Computed values

According to HSE06 hybrid DFT, orthorhombic ordered GaP0.25As0.25Sb0.5 (Pmm2, orthorhombic) (-0.75% strain applied along the [010] axis) has an a-axis length of 4.142 angstrom, a b of 8.222 angstrom, a c-axis lattice parameter of 5.876 angstrom, a ρ_calc of 5.214 g/cc, an average nearest-neighbor distance ⟨d_NN⟩ of 2.482 angstrom and a shortest As–neighbor distance in the first coordination shell of 2.492 angstrom.
At the HSE06 hybrid DFT level, monoclinic ordered Mg0.5Hg0.5O (C2/c, monoclinic) shows an a-axis length of 12.45 angstrom, a b of 3.154 angstrom, a c-axis lattice parameter of 5.747 angstrom, a ρ_calc of 8.134 g/cc, an average nearest-neighbor distance ⟨d_NN⟩ of 2.016 angstrom and an angle β between the conventional lattice vectors a and c of 111.6 °.
According to r2SCAN meta-GGA, trigonal Mg2CdO3 (P-3m1, trigonal) (pressure: 2 GPa) has an a-axis length of 3.065 angstrom, a c-axis lattice parameter of 7.683 angstrom, a ρ_calc of 5.553 g/cc, an average nearest-neighbor distance ⟨d_NN⟩ of 2.146 angstrom, a shortest Mg–neighbor distance in the first coordination shell of 2.105 angstrom and a longest Mg–X distance (X = first-shell neighbor) of 2.134 angstrom.
According to r2SCAN meta-GGA, wurtsalt ZnZrN2 (P3m1) (at 5 GPa) has an a-axis length of 3.256 angstrom, a c-axis lattice parameter of 5.235 angstrom, a ρ_calc of 6.379 g/cc, an average nearest-neighbor distance ⟨d_NN⟩ of 2.020 angstrom, a shortest N–neighbor distance in the first coordination shell of 1.921 angstrom and a longest N–X distance (X = first-shell neighbor) of 2.318 angstrom.
According to DFT (PBEsol), rhombohedral ordered Sc0.5In0.5N (R-3m, rhombohedral) (under biaxial strain of -1.5% in the (0001) plane) has an a-axis length of 3.187 angstrom, a c-axis lattice parameter of 31.65 angstrom, a ρ_calc of 6.722 g/cc, an average nearest-neighbor distance ⟨d_NN⟩ of 2.250 angstrom, a shortest Sc–neighbor distance in the first coordination shell of 2.216 angstrom and a longest Sc–X distance (X = first-shell neighbor) of 2.247 angstrom.
At the HSE06 hybrid DFT level, tetragonal Ga3BP4 (P-4m2, tetragonal) shows an a-axis length of 3.669 angstrom, a c-axis lattice parameter of 10.68 angstrom, a ρ_calc of 3.971 g/cc, an average nearest-neighbor distance ⟨d_NN⟩ of 2.244 angstrom, a shortest Ga–neighbor distance in the first coordination shell of 2.320 angstrom and a longest Ga–X distance (X = first-shell neighbor) of 2.332 angstrom.
When unstrained MnGa2S4 (I-4) is measured, a = 5.46 Å (single crystal, X-ray diffraction). When unstrained MnGa2S4 (α, C2/c) is measured, the density is 3.6 g/cm³ (X-ray density). At the HSE06 hybrid DFT level, defect chalcopyrite manganese thiogallate (under biaxial strain of +1.5% in the (001) plane) shows an a-axis length of 5.594 angstrom, a c-axis lattice parameter of 10.10 angstrom, a ρ_calc of 3.389 g/cc, an average nearest-neighbor distance ⟨d_NN⟩ of 2.311 angstrom, a shortest Ga–neighbor distance in the first coordination shell of 2.284 angstrom and a longest Ga–X distance (X = first-shell neighbor) of 2.295 angstrom.
At the r2SCAN meta-GGA level, orthorhombic Mg2OS (Pmmn, orthorhombic) shows an a-axis length of 3.519 angstrom, a b of 3.986 angstrom, a c-axis lattice parameter of 7.856 angstrom, a ρ_calc of 2.913 g/cc, an average nearest-neighbor distance ⟨d_NN⟩ of 2.144 angstrom and a shortest S–neighbor distance in the first coordination shell of 2.539 angstrom.
At the r2SCAN meta-GGA level, tetragonal ZrTi5N6 (P4/mmm, tetragonal) shows an a-axis length of 3.051 angstrom, a c-axis lattice parameter of 12.90 angstrom, a ρ_calc of 5.734 g/cc and an average nearest-neighbor distance ⟨d_NN⟩ of 2.093 angstrom.
According to r2SCAN meta-GGA, trigonal ordered AlP0.5As0.5 (P3m1, trigonal) (-1.5% strain applied along the [0001] axis) has an a-axis length of 3.944 angstrom, a c-axis lattice parameter of 6.369 angstrom, a ρ_calc of 3.095 g/cc, an average nearest-neighbor distance ⟨d_NN⟩ of 2.384 angstrom, a shortest P–neighbor distance in the first coordination shell of 2.361 angstrom and a longest P–X distance (X = first-shell neighbor) of 2.391 angstrom.
At the r2SCAN meta-GGA level, orthorhombic MgTiZnGa (Pmmm, orthorhombic) shows an a-axis length of 3.823 angstrom, a b of 4.011 angstrom, a c-axis lattice parameter of 4.173 angstrom, a ρ_calc of 5.380 g/cc and an average nearest-neighbor distance ⟨d_NN⟩ of 2.770 angstrom.
In experiments on PdCu (Pm-3m), a = 2.995 Å (CsCl type (B2)). According to r2SCAN meta-GGA, B2 PdCu (Pm-3m, cubic) has an a-axis length of 2.983 angstrom, a ρ_calc of 10.63 g/cc and an average nearest-neighbor distance ⟨d_NN⟩ of 2.584 angstrom.
As measured, AgGaO2 (R-3m) has a = 2.989, c = 18.534 Å (3-layer polytype, powder). According to r2SCAN meta-GGA, alpha-AgGaO2 (R-3m) has an a-axis length of 2.984 angstrom, a c-axis lattice parameter of 18.63 angstrom, a ρ_calc of 7.270 g/cc, an average nearest-neighbor distance ⟨d_NN⟩ of 2.020 angstrom and an average distance d_avg from Ga to the 6 nearest atoms of 1.993 angstrom.
According to r2SCAN meta-GGA, monoclinic ordered Ga0.25Sc0.25Al0.5N (Cm, monoclinic) has an a-axis length of 9.837 angstrom, a b of 2.984 angstrom, a c-axis lattice parameter of 5.184 angstrom, a ρ_calc of 4.980 g/cc, an average nearest-neighbor distance ⟨d_NN⟩ of 2.047 angstrom and an angle β between the conventional lattice vectors a and c of 100.1 °.
According to r2SCAN meta-GGA, CoPt2NiSi2 (R3m) has an a-axis length of 3.807 angstrom, a c-axis lattice parameter of 19.57 angstrom, a ρ_calc of 11.44 g/cc, an average nearest-neighbor distance ⟨d_NN⟩ of 2.285 angstrom, a shortest Ni–neighbor distance in the first coordination shell of 2.244 angstrom and a longest Ni–X distance (X = first-shell neighbor) of 2.308 angstrom.
At the r2SCAN meta-GGA level, orthorhombic Ge7C (Pmm2, orthorhombic) shows an a-axis length of 3.816 angstrom, a b of 7.670 angstrom, a c-axis lattice parameter of 5.396 angstrom, a ρ_calc of 5.472 g/cc and an average nearest-neighbor distance ⟨d_NN⟩ of 2.233 angstrom.
At the r2SCAN meta-GGA level, Sr5Se4Te (Immm) shows an a-axis length of 4.491 angstrom, a b of 6.379 angstrom, a c-axis lattice parameter of 22.50 angstrom, a ρ_calc of 4.542 g/cc, an average nearest-neighbor distance ⟨d_NN⟩ of 3.140 angstrom and a shortest Te–neighbor distance in the first coordination shell of 3.189 angstrom.
At the r2SCAN meta-GGA level, AgCuPS4 (I-4) (-1.5% biaxial strain in the (001) plane) shows an a-axis length of 5.840 angstrom, a c-axis lattice parameter of 8.808 angstrom, a ρ_calc of 3.655 g/cc, an average nearest-neighbor distance ⟨d_NN⟩ of 2.146 angstrom, a shortest Ag–neighbor distance in the first coordination shell of 2.511 angstrom and a longest Ag–X distance (X = first-shell neighbor) of 2.511 angstrom.
At the HSE06 hybrid DFT level, cubic cesium hexafluoroantimonate (Fm-3m, cubic) shows an a-axis length of 9.788 angstrom, a ρ_calc of 2.611 g/cc and an average nearest-neighbor distance ⟨d_NN⟩ of 2.034 angstrom.
Measurements on Se (R-3) find a = 11.36, c = 4.43 Å (rhombohedral) and a density of 4.71 g/cm³ (rhombohedral Se6). According to HSE06+D3, rhombohedral Se (R-3) has an a-axis length of 11.29 angstrom, a c-axis lattice parameter of 4.833 angstrom, a ρ_calc of 4.424 g/cc, an average nearest-neighbor distance ⟨d_NN⟩ of 2.344 angstrom, a shortest Se–neighbor distance in the first coordination shell of 2.344 angstrom and a longest Se–X distance (X = first-shell neighbor) of 2.344 angstrom.
As measured, RuGa2 (Fddd) has a = 8.19, c = 8.712 Å (orthorhombic TiSi2 type, ceramic, powder XRD, on the paper's own axes). According to HSE06 hybrid DFT, RuGa2 (Fddd) has an a-axis length of 4.725 angstrom, a b of 8.167 angstrom, a c-axis lattice parameter of 8.674 angstrom, a ρ_calc of 9.546 g/cc, an average nearest-neighbor distance ⟨d_NN⟩ of 2.554 angstrom and a shortest Ru–neighbor distance in the first coordination shell of 2.554 angstrom.
At the r2SCAN meta-GGA level, monoclinic ordered Ga0.25In0.75As (P2/m, monoclinic) (pressure: 6 GPa) shows an a-axis length of 6.564 angstrom, a b of 3.813 angstrom, a c-axis lattice parameter of 6.627 angstrom, a ρ_calc of 7.148 g/cc, an average nearest-neighbor distance ⟨d_NN⟩ of 2.696 angstrom and a shortest Ga–neighbor distance in the first coordination shell of 2.658 angstrom.
According to r2SCAN meta-GGA, trigonal Pb2SnSTe2 (P3m1, trigonal) (pressure: 1.5 GPa) has an a-axis length of 4.408 angstrom, a c-axis lattice parameter of 10.76 angstrom, a ρ_calc of 7.527 g/cc, an average nearest-neighbor distance ⟨d_NN⟩ of 3.065 angstrom, a shortest Pb–neighbor distance in the first coordination shell of 2.981 angstrom and a longest Pb–X distance (X = first-shell neighbor) of 3.231 angstrom.
At the HSE06 hybrid DFT level, orthorhombic MgHg2Te3 (Cmc21, orthorhombic) shows an a-axis length of 13.82 angstrom, a b of 7.983 angstrom, a c-axis lattice parameter of 7.573 angstrom, a ρ_calc of 6.424 g/cc and an average nearest-neighbor distance ⟨d_NN⟩ of 2.812 angstrom.